DFT results

Ac3Ga (Cmcm); PBE; V/N: 38.3 Å³/atom
Cu2S4SiZn (Pmn21), temperature: 300, bands: hse06, carriers: holes, doping: 19; perturbation theory (r2SCAN); high-frequency dielectric constant ε_∞ used in the AMSET calculation: 6.7
BaF6Te (Pm); r2SCAN; V/N: 16.2 Å³/atom [experiment: BaF6Te (Fdd2): volume 16.11 Å³/atom (diffraction)]
HfN2Sc (P63/mmc); r2SCAN; mass density: 9.12 g/cm^3; formation energy ΔE_cp relative to the most competing phases: 78 meV atom⁻¹; cohesive energy: 7.03 eV atom⁻¹; DOS at E_F: 0.33 per eV per atom
Ca3UO6 (R-3); r2SCAN; relative coherence contribution to the lattice thermal conductivity at room temperature (r2SCAN): 7 %; mean relative phonon linewidth at room temperature (r2SCAN): 1.6 %; largest eigenvalue of κ_lat (r2SCAN, phonon BTE, T = 300 K): 6.31 W/(m·K); Λ at κ_cum/κ_L = 0.5 (r2SCAN phonon BTE, 300 K): 55.1 nm; Tr(κ_L)/3 of the isotopically pure material at room temperature (BTE, r2SCAN functional): 6.23 W/(m·K); four-phonon contribution to the total scattering rate of heat-carrying phonons at room temperature (BTE, r2SCAN): 3 %
HfSSe (P3m1), carriers: holes; PBEsol, with HSE06's band energies; hole mobility μ_h along the most favorable axis, calculated with full matrix elements: 130 cm²/Vs; basal-plane μ_p: 130 cm²/Vs; μ_h along c (tetragonal, trigonal or hexagonal): 28 cm²/Vs; product of the hole mobility and the 3/2 power of the relative DOS effective mass: 32 cm²/Vs; hole momentum relaxation time: 18 fs; p-type Seebeck coefficient magnitude predicted by that model for 10¹⁸ carriers/cm³: 370 uV/K
RhTe2 (C2/m); PET-OMAD, Reuss's bound at 300 K (on a structure that the potential relaxed and DFT didn't); MLFF Reuss bound on the bulk modulus at room temperature: 75 GPa
NbFe2B4 (Immm); r2SCAN; computed band-gap energy: 0.00 eV
GeP2S2Zn3 (Pmc21); HSE06; V/N: 20.1 Å³/atom
AgScS2 (P-3m1); r2SCAN+rVV10; net magnetic moment μ: 0.00 μB per atom
Ba2Ge2Mg (P4/mbm); r2SCAN; mass density: 4.73 g/cm^3; formation energy ΔE_cp relative to the most competing phases: 196 meV atom⁻¹; cohesive energy: 3.19 eV atom⁻¹; DOS at E_F: 0.65 per eV per atom
CuLiO2 (C2/m); r2SCAN; V/N: 9.3 Å³/atom
BeCuLi4Si2 (P-6m2); linear response in r2SCAN; electron-phonon coupling parameter λ_el-ph: 0.29
C2LaRu (Cmcm); r2SCAN; net magnetic moment μ: 0.00 μB per atom
PtAsS (P213); PBEsol; mass density: 9.59 g/cm^3; DOS at E_F: 0.55 per eV per atom
CuHg4Se5 (I-4m2); r2SCAN+rVV10; computed band-gap energy: 0.00 eV